formula, symmetry, system, theory, calculated E_g^G₀W₀ [eV], measured
TlIn₂Ga₂O₆(AsO₄), #2, -, G0W0 from r2SCAN, 3.23, -
BeAu₂O₄, #129, -, G0W0 from r2SCAN, 3.15, -
Na₃LiPt₄As₄S₈, #1, against: InP, G0W0 from r2SCAN, 2.59, -
NaAlSi₂N₄, #7, -, G0W0 from r2SCAN, 5.54, -
SrCaMgGeSiO7, P21, -, G0W0 from r2SCAN, 7.17, -
mullite-type Bi₂Ga₄O₉, -, -, G0W0 from r2SCAN, 4.77, band gap 2.75 eV (powder)
CrTa2Re2O15, P-1, -, G0W0 from r2SCAN, 2.57, -
CsLiBa₂La₄NF₁₅, #65, -, G0W0 from r2SCAN, 5.72, -
Cd10P2O4S9F4, P-4, -, G0W0 from r2SCAN, 2.58, -
RbLuO2, P63/mmc, -, G0W0 from r2SCAN, 5.99, -
MgGaIO₆, #102, atoms: as cut, G0W0 from r2SCAN, 3.64, -
calcium ferrite-type MgAl₂O₄, -, -, G0W0 from r2SCAN, 8.84, -